DFT results

cubic niobium diselenide (NbSe2) [Pa-3, #205] by r2SCAN+D3(BJ) -> density ρ 6.481 g/cm³, average nearest-neighbor distance 2.609 Å, unit-cell edge length a 6.359 Å, shortest interatomic distance involving Nb 2.609 Å; vs experiment: NbSe2 (2H, P63/mmc): density = 6.3 g/cm³
Hf2Nb3MoN6 [Amm2] by SevenNet-0 (machine-learned potential) (remark: without LO-TO splitting) -> top zone-centre optical mode 566 cm⁻¹
trigonal CaHf9Mg2P3 [P-3m1, #164] by PBEsol -> E_f -0.20 eV per atom
monoclinic AgBiCuF8 [Cm, #8], ε_[100] = -0.75%, uniaxial by r2SCAN -> magnetic moment per atom 0.09 μB per atom
Hf3ZrC2 [Pm] by r2SCAN -> density ρ 10.90 g/cm³, average nearest-neighbor distance 2.264 Å
tetragonal GaNi5Si [P4/mmm, #123] by r2SCAN -> calculated band gap 0.00 eV
hexagonal zinc telluride (ZnTe) [P6422, #181], under biaxial strain of -1% in the (10-10) plane by r2SCAN -> volume per atom 25.6 Å3/atom; vs experiment: unstrained ZnTe (F-43m): volume = 28.22 Å³/atom (diffraction)
rhombohedral CdI3Na [R-3, #148] by vdW-DF2 -> calculated minimum direct band gap 1.764 eV